compound, symmetry, system, theory, remark, result, experiment
Ga2Ru, "Fddd, #70", -, PET-OMAD-S (machine-learned potential), without LO-TO splitting, maximum zone-center phonon frequency (no LO-TO splitting) 280 cm^-1, -
SrLaIr, Cmcm, -, r2SCAN meta-GGA, -, θD from elastic constants 136.0 K, -
cubic perovskite strontium ferrate(IV), "Pm-3m, #221", "(110) biaxial strain, ε = +1.5%", LDA+SOC, -, magnetic moment per atom 0.7 μB per atom, "unstrained SrFeO3 (Pm-3m): saturation moment per atom = 0.7 μB (in a saturating field, 4 K, pulsed-field magnetization along [111])"
Ir3Mo, "P63/mmc, #194", -, MS2, -, density of states within about 0.2 eV of the Fermi energy 0.579 states/eV per atom, -
SbNO, Cc, +0.5% biaxial strain in the (001) plane, PET-OMat-S (machine-learned potential), -, cell volume per atom 21 Å^3/atom, -
ordered Mg0.2Zn0.8S0.6Te0.4, "Imm2, #44", +2% uniaxial deformation along [100], r2SCAN meta-GGA, -, "E_strain 2.184 meV/atom; uniaxial stress (+ tensile, − compressive) 1.459 GPa", -
Rh5Mg, "R32, #155", "(0001) biaxial strain, ε = -1.2%", DFT (PBEsol), -, density of states within about 0.2 eV of the Fermi energy 1.399 states/eV per atom; E_strain 5.187 meV/atom; half-trace of the in-plane stress tensor (compression negative) -5.320 GPa, -
B3P2Bi, "P3m1, #156", at the lattice parameters of B3P2Sb, r2SCAN meta-GGA, -, mean nearest-neighbour distance 1.998 angstrom; Bi-site bond length averaged over the 4 nearest neighbours 2.219 angstrom, -
Ta2TiMoSi4, Pmm2, -, r2SCAN meta-GGA, -, cell length a 3.003 angstrom; unit-cell edge length b 7.993 angstrom; crystallographic density Dx 8.396 g/cm³; mean nearest-neighbour distance 2.608 angstrom, -
CuAgZn, "I4mm, #107", -, HSE06 hybrid DFT, -, cell volume per atom 15 Å^3/atom, -
B3N2P, "I-4m2, #119", -, DFT (PBEsol), -, bulk modulus 275 GPa, -
β-HgS, F-43m, -0.5% uniaxial strain along [001], Stillinger-Weber (force field), -, cell volume per atom 25 Å^3/atom, unstrained HgS (F-43m): volume = 25.05 Å³/atom (diffraction)
CdSr2BaTe4, "Cmmm, #65", -, LC-ωPBE, -, computed Eg (direct) 6.238 eV, -
lanthanum scandium oxide, "P-6m2, #187", -, DFT (PBEsol), -, static dielectric constant κ 17, LaScO3 (Pnma): static permittivity = 30 (298 K)
In3HfZr2, "P4/mmm, #123", -, vdW-DF3-opt1, -, cell volume per atom 21 Å^3/atom, -
Ag2BaSiTe3Se, "Cm, #8", -, DFT (PBEsol), -, cell volume per atom 29 Å^3/atom, -